{"formula": "La4Ag3Ga", "sg": "Pmm2", "case": "(001) surface", "xc": "r2SCAN meta-GGA", "remark": "on the first side of (001), C next to La, H to Ag and La", "DFT-r2SCAN reaction barrier for CH4 dissociation starting from the free molecule and clean surface [eV]": 0.722, "ETS for CH4 dissociation in r2SCAN [eV]": 0.72, "EFS(CH4 dissociation, adjacent fragments, r²SCAN) [eV]": -0.07}
{"formula": "rock-salt PbSe", "xc": "G0W0 with spin-orbit coupling", "theoretical E_gap [eV]": 0.32, "observed": "band gap 0.27 eV (powder, diffuse reflectance)"}
{"formula": "Zr3GeN", "sg": "Cmcm, orthorhombic", "xc": "r2SCAN, harmonic", "r2SCAN-calculated lowest optical vibrational frequency at Γ (minus sign for imaginary modes) [cm-1]": 122, "highest Γ-point phonon frequency without LO-TO splitting (r2SCAN) [cm-1]": 541, "softest cell-doubling zone-boundary phonon in r2SCAN (imaginary frequencies given as negative) [cm-1]": 69, "most negative vibrational frequency with the r2SCAN meta-GGA (0 if all frequencies are real) [cm-1]": 0, "highest phonon frequency calculated with r2SCAN [cm-1]": 541, "centre of gravity of the r²SCAN vibrational density of states [cm-1]": 239}
{"formula": "stannite Cu2HgSiTe4(001) surface", "xc": "RPBE", "remark": "relaxed again to a volume 9% larger than its try's", "E_ads of CO (RPBE) [eV]": -0.46}
{"formula": "triclinic NbS3", "xc": "r2SCAN+rVV10", "net magnetization [μ_B/atom]": 0.00}
{"formula": "Ca7Pd8InTe8O48", "sg": "P1, triclinic", "xc": "r2SCANh", "remark": "the magnetic order is undecided", "largest atomic magnetic moment [Bohr magnetons]": 0.57, "μ_0M_s [T]": 0.01}
{"formula": "V3GeN", "sg": "Amm2", "case": "no spin", "xc": "r2SCAN meta-GGA", "theoretical density [g/cm³]": 6.77, "crystal binding energy relative to isolated atoms [eV per atom]": 5.34, "total density of states (TDOS) at EF [per eV per atom]": 0.626}
{"formula": "lanthanum iridium silicide La3IrSi2", "sg": "Pnma, orthorhombic", "xc": "r2SCAN meta-GGA", "bulk modulus B [GPa]": 62}
{"formula": "chalcopyrite CdSnAs2", "xc": "r2SCAN meta-GGA", "theoretical density [g/cm³]": 5.58, "formation energy with respect to competing phases [meV/atom]": -63, "crystal binding energy relative to isolated atoms [eV per atom]": 2.72, "observed": "density 5.72 g/cm³ (chalcopyrite)"}
{"formula": "aluminum zirconium nitride AlZr4N3", "sg": "P63/mmc, hexagonal", "xc": "r2SCAN meta-GGA", "elongation of the equilibrium morphology": 1.25, "flatness of the minimum-surface-energy crystal shape": 1, "largest {hkl} Wulff area fraction [%]": 50, "weighted surface energy of the Wulff shape [J/m^2]": 1.94, "ΔEf (5 nm particle) [eV per atom]": -1.363, "Wulff shape sphericity Ψ": 0.93}
{"formula": "rutile TiO2", "sg": "P42/mnm", "xc": "the study of doping limits (r2SCAN, against HSE06's band edges)", "n-type doping limit below the conduction band minimum [eV]": -0.349, "p-type Fermi-level pinning energy above the valence-band maximum [eV]": 1.24}
{"formula": "GaGe2Sb(111) surface", "sg": "I-42d, tetragonal", "xc": "r2SCAN+rVV10", "specific surface energy [J/m^2]": 0.90}
{"formula": "In2GeSe", "sg": "I-42d, tetragonal", "xc": "evGW0 from r2SCAN", "Eg^dir (evGW₀) [eV]": 0.44}
{"formula": "Nb2Se", "sg": "P4/nmm", "xc": "optB86b-vdW", "E_exf [meV/Å^2]": 34.1}
{"formula": "Na2UTe2O10", "sg": "C2/m, monoclinic", "xc": "r2SCAN+rVV10", "atomic volume [Å³/atom]": 13.6}
{"formula": "barium niobium oxide Ba2Nb2O7", "sg": "C2/m, monoclinic", "xc": "G0W0@r2SCAN (with r2SCAN's spin-orbit coupling added)", "theoretical minimum direct band gap (G0W0+SOC) [eV]": 6.40, "lowest direct bandgap relative to the fundamental bandgap (one-shot GW with spin-orbit interaction) [eV]": 0.00}